DFT results

ScMg2Cu (I4/mmm)
functional: r²SCAN
incompressibility: 58 GPa

MgSiO3 post-perovskite (Cmcm), (112) surface
functional: r²SCAN
surface energy γ: 0.80 J m⁻²

Th2Tl (I4/mcm)
functional: r²SCAN
magnetic moment: 0.00 Bohr magnetons per atom

Sr2Ag16Hg (R3m)
functional: r²SCAN
magnetic moment: 0.00 Bohr magnetons per atom

beta-KBiSe2
functional: HSE
calculated VBM–CBM gap: 1.71 eV
experimental value: band gap 1.09 eV (powder, diffuse reflectance)

In2Te2Se (Cc)
functional: the study of doping limits (r2SCAN+rVV10, against HSE06's band edges)
EF − EV at the p-type doping limit: 0.25 eV

HfMnCo4 (110) (F-43m), slab: large
functional: r²SCAN
r²SCAN adsorption energy of F: -2.342 eV

A15 Nb3Si (211)
functional: r²SCAN
surface energy γ: 2.11 J m⁻²

GaAlTe3 (Cc)
functional: r2SCAN+rVV10
V/N: 31.4 Å³/atom

Y3AlO6 (R-3)
functional: r2SCAN+rVV10
rigidity modulus: 70 GPa
Young's modulus E: 184 GPa

ordered Ga0.25Al0.75N (Pm), Fe-for-Al substitution (FeAl)
functional: the study of a defect (r2SCAN, against HSE06's band edges)
energy of formation of the defect with the Fermi energy at the gap centre, in the growth limit that favours it: 1.47 eV

Zr5Mo (C2/m)
functional: r²SCAN
V/N: 21.8 Å³/atom

Fe5SiB2 (I4/mcm)
functional: r²SCAN
incompressibility: 205 GPa

Hf3NbMn8 (11-22) (P3m1)
functional: r²SCAN
surface energy γ: 2.17 J m⁻²

Ga8SiO14 (Pmc21)
functional: HSE
calculated smallest direct band-gap energy Eg,dir: 4.06 eV

WFe2 (P63/mmc), (10-10) surface
functional: r²SCAN
surface energy γ: 2.95 J m⁻²